compound	symmetry	system	functional	remark	result	experiment
ordered Cd0.5Hg0.5Br2	#115	-	vdW-DF	without LO-TO splitting	highest Γ-point phonon frequency 183 1/cm	-
SnReSSe3	#156	-3% biaxial strain in the (0001) plane	PBE+D3(BJ)	-	a-axis length 3.409 Å; unit-cell parameter c 12.55 Å; mass density 7.544 g cm⁻³; mean nearest-neighbour (NN) spacing 2.595 Å; minimum first-shell distance around S 2.407 Å; maximum distance from S to its first-shell neighbors 2.407 Å	-
Fe3TlSe3	P63/m	spins ferromagnetic	LDA	-	average DOS within approximately ±0.4 eV of the Fermi level 0.619 states/eV per atom; spin polarization around the Fermi energy 25.74 %; largest single-site spin moment (m_max) 2.187 μB	-
titanium trisulphide	#11	+0.75% biaxial strain in the (001) plane	PBE+D3(BJ)	doubtful: the gap is so narrow that the bands may be inverted	hole effective mass mh* harmonically averaged over directions 0.716 mₑ	unstrained TiS3 (P21/m): hole mass 0.37 m_e (along a, nano-ARPES)
Cu3Ti4O12	#204	on the lattice of Cu3Sn4O12	WC	-	average DOS within approximately ±0.4 eV of the Fermi level 0.365 states/eV per atom	-
TcN	P63/mmc	-	r²SCAN	-	volume 10 Å³ per atom	-
ScCu2InO4	#12	+2% uniaxial strain along [001]	PBEsol	without LO-TO splitting	highest Γ-point phonon frequency 674 1/cm	-
ordered PtGe0.125Si0.875	#6	-	MACE-MPA-0 (machine-learned potential)	-	modulus of rigidity (Hill average) 62.92 GPa; E_Hill 169.8 GPa	-
D022-TiGa3	#139	-	PET-MAD-S 1.6 (machine-learned potential)	-	volume 15 Å³ per atom	volume 15.67 Å³/atom (diffraction)
Pt5SbSi	#123	-	LDA	-	volume 16 Å³ per atom	-
Pt2SnSi	Pmn21	-	PBE	doubtful: it includes the strain energy of another functional's geometry	formation energy from the elements -0.6 eV/atom	-
LiNbSe3	P4mm	-	r²SCAN+rVV10	-	volume 29 Å³ per atom	-
rock-salt tin(II) selenide	#225	-	r²SCAN	-	volume 27 Å³ per atom	volume 27.27 Å³/atom (diffraction)
ZnIn5	#155	-0.5% biaxial strain in the (0001) plane	MACE-MPA-0 (machine-learned potential)	-	E(ε) − E(0) 0.162 meV per atom; avg. in-plane stress (+ = tension) -0.205 GPa	-
Al5P3As2	I-4m2	-	PET-MAD-S 1.6 (machine-learned potential)	-	volume 21 Å³ per atom	-
YbSnWO6	#99	-	LDA	-	volume 13 Å³ per atom	-
AlGaZnO4	#74	-	SevenNet-0 (machine-learned potential)	-	formation energy from the elements -2.2 eV/atom	-
CdPb3O4	-	sheet	PBEsol	doubtful	IP 3.9 eV	-
Cr7PbO12	#148	-	PBE+U	-	largest single-site spin moment (m_max) 3.020 μB	-
WTi2ReS8	P-6m2	+0.8% biaxial strain in the (0001) plane	PBE+D3(BJ)	-	volume 18 Å³ per atom	-
bcc elemental tin	#229	-	GFN1-xTB (tight binding)	-	total energy with respect to the Pm-3m structure -675.0 meV per atom	-
Al3P2As	#156	-1% uniaxial strain along [0001]	PBEsol	-	volume 21 Å³ per atom	-
β-Ge3N4	P63/m	started as P63	WC	doubtful: it includes the strain energy of another functional's geometry	total energy with respect to the P63/m structure -0.01 meV per atom	-
Sc2GaAlN4	P3m1	-2% biaxial strain in the (0001) plane	PBEsol	-	volume 12 Å³ per atom	-
Ti3C2	#160	-	PBE	-	volume 12 Å³ per atom	-
NbWAsP3	Cm	-	PBEsol	-	Debye temperature from elastic constants 489.0 K	-
In2NP	P3m1	-	r²SCAN+D4	-	average DOS within approximately ±0.2 eV of the Fermi level 0.100 states/eV per atom	-
TaWO4	#187	+1.5% biaxial strain in the (0001) plane	rVV10	-	average DOS within approximately ±0.2 eV of the Fermi level 0.498 states/eV per atom; avg. in-plane stress (+ = tension) 8.521 GPa	-
GaBSb2	Cm	-	PBE	-	volume 20 Å³ per atom	-
In4S3Se3	P2/m	+3% biaxial strain in the (001) plane	r²SCAN+D3(BJ)	-	maximum distance from In to its first-shell neighbors 2.958 Å; perpendicular strain ε⊥ along the (001) normal -2.380 %	-
Cd2PI	P3m1	+1% uniaxial strain along [11-20]	PBEsol	-	lowest q = 0 optical phonon frequency ν_opt (minus sign if imaginary) 29.66 1/cm	-
NbSF2	#123	-4.5% biaxial strain in the (001) plane, other dimensions held	PBEsol	-	average DOS within approximately ±0.2 eV of the Fermi level 0.375 states/eV per atom; mean magnitude of the group velocity on the Fermi surface 5.881 10⁵ m/s; E(ε) − E(0) 81.66 meV per atom; avg. in-plane stress (+ = tension) -16.81 GPa	-